Task: estimate the SevenNet-0 (machine-learned potential) result for Zr3TaSb2As2 in P-6m2 (remark: without LO-TO splitting).
Answer: highest zone-center phonon 230 cm-1

Task: estimate the PBEsol result for CNRbS in No. 57 (using the KCNS cell parameters) (remark: doubtful).
Answer: electron effective mass 1.14 m_e

Task: estimate the PBEsol result for C₅Mo₂Ti₂W in No. 160.
Answer: formation energy -0.35 eV/atom

Q: What does LDA give for Ag₂SSnTe₂ in No. 156 (remark: doubtful: it includes the strain energy of another functional's geometry)?
A: The formation energy is -0.13 eV/atom.

As measured, CCuNS (Pbca) has a volume of 16.53 Å³/atom (diffraction).
Task: estimate the PBEsol result for β-CCuNS in No. 160.
Answer: volume 16.7 Å³/atom

Q: What does r2SCAN give for Li₂NiSr in No. 63?
A: The density of states within about 0.2 eV of the Fermi level is 0.397 states/eV per atom, the shear modulus (Hill average) is 14.34 GPa, the Young's modulus (Hill average) is 36.32 GPa, the Poisson's ratio (Hill average) is 0.266, the longitudinal speed of sound in a polycrystal is 3.893 km/s and the transverse speed of sound in a polycrystal is 2.198 km/s.

Task: estimate the PBEsol result for cubic HfO₃Pb (remark: doubtful: two programs disagree under PBEsol).
Answer: formation energy -2.63 eV/atom

Q: What does PET-OMAD-S+D3(BJ) (machine-learned potential) give for HgS₂SeZn₂ in No. 160?
A: The lowest optical phonon at the zone centre (negative if imaginary) is 22.83 cm⁻¹.